Computed values

formula  space group  system  method  result  experiment
LuCdCCl  #164  gap: own, wavelength: 589, thickness: 500  r2SCAN+rVV10  birefringence at 589 nm 0.638  -
Tl2SnS3  #12  -  HSE06 with spin-orbit coupling  calculated energy gap 1.17 eV  band gap = 1.44 eV (monoclinic)
inverse spinel dizinc stannate  #74  -  evGW0 from r2SCAN  Eg^dir (evGW₀) 3.59 eV  -
Hf2WB2  P4/mbm  -  r²SCAN  formation enthalpy -0.61 eV atom⁻¹  -
Na2GeSe3  #36  -  DD-RSH-CAM with spin-orbit coupling  calculated energy gap 3.56 eV  Na2GeSe3 (P21/c): band gap = 2.6 eV (absorption edge in optical transmission)
Na5As2H  #99  -  r²SCAN  r2SCAN high-frequency relative permittivity 6.12  -
Mg2GaTaO6  R3  -  r²SCAN  magnetization M 0.00 μB per atom  -
YP8I3  P-1  -  r2SCAN+rVV10  splitting between the top two valence bands at the VBM 0.74 eV; smallest splitting between the lowest and next conduction bands near the conduction band minimum 0.49 eV; closest approach in energy of the top valence band to the next lower band around the VBM 0.62 eV; splitting between the spin-up and spin-down conduction band minima 0.00 eV; splitting between the spin-up and spin-down valence band maxima 0.00 eV; heavier-carrier mean m* 0.23 mₑ  -
K4ZnO2(O2)  #12  -  r²SCAN  calculated density 2.75 g/cm³; energy relative to competing phases 45 meV/atom; cohesion energy 3.11 eV atom⁻¹  -
Sb2PoTe2  #164  -  r2SCAN+D4  calculated density 6.82 g/cm³; energy relative to competing phases 30 meV/atom  -
La2CeO4Se  #123  temperature: 300  PBEsol  largest eigenvalue of the κl tensor at 300 K (Peierls–Boltzmann equation, DFT-PBEsol) 8.94 W/mK; phonon thermal conductivity κph in the direction of poorest heat conduction at 300 K calculated with PBEsol 3.16 W/mK; PBEsol ratio of κph along the most conductive direction to κph along the least conductive at 300 K 2.8; orientation-averaged κph at 300 K with all elements monoisotopic, from PBEsol Boltzmann transport 7.11 W/mK; phonon ⟨Γ/ω⟩ at 300 K (PBEsol, BTE) 2.1 %; Λ50 (PBEsol phonon BTE, 300 K) 19.7 nm  -
Zn2(HPO3)2·5H2O  #2  -  HSE06, on the structure from r2SCAN  HSE06 electronic dielectric constant 2.28  -